{"formula": "cubic perovskite yttrium orthoaluminate", "xc": "PBEsol", "density [g/cm^3]": 5.476, "mean nearest-neighbour distance [angstrom]": 1.991, "cell parameter a [angstrom]": 3.677, "minimum pair distance r_min around Al sites [angstrom]": 1.838, "expt.": "YAlO3 (orthorhombic perovskite, Pnma): density = 5.35 g/cm³"}
{"formula": "rock salt sodium bromide", "xc": "AM05", "volume [Å³/atom]": 27.0, "expt.": "volume = 26.64 Å³/atom (diffraction)"}
{"formula": "ordered InSe0.75S0.25", "sg": "P-3m1", "case": "P-3m1 site ordering, fraction of unlike pairs = 17%", "xc": "PET-OMAD-S+D3(BJ) (machine-learned potential)", "ΔEf [eV/atom]": -0.46}
{"formula": "ordered SrHf0.5Ti0.5O3", "sg": "P4/mmm", "case": "ε_biax = +2% in the (001) plane", "xc": "PET-OMAD-S (machine-learned potential)", "strain energy [meV atom⁻¹]": 11.38, "mean biaxial stress (tension positive) [GPa]": 6.875}